Calculated properties

compound; space group; system; theory; remark; result; observed
bismuth aluminum oxide (BiAlO3); R3m, no. 160; +3% biaxial strain in the (0001) plane, other dimensions held; PBE+D3(BJ); -; effective mass of electrons 0.34 m₀; -
niobium phosphide (NbP); P-6m2, no. 187; -; PET-OMAD-S (machine-learned potential); without LO-TO splitting; highest-frequency Γ mode without LO–TO splitting 363 cm^-1; NbP (non-centrosymmetric body-centred tetragonal (NbAs type), I41md): highest zone-centre phonon = 389.2 cm⁻¹ (single crystal, 300 K, polarized micro-Raman)
InAl4BN6; P3m1, no. 156; -; rSCAN; -; calculated direct band gap 1.624 eV; -
tin tungsten telluride (SnWTe4); P-6m2, no. 187; +3% biaxial strain in the (0001) plane, other dimensions held; rev-vdW-DF2; -; "average distance from each atom to its closest neighbor 2.931 Å; d_min(W–first shell) 2.780 Å; maximum distance from W to its first-shell neighbors 2.780 Å"; -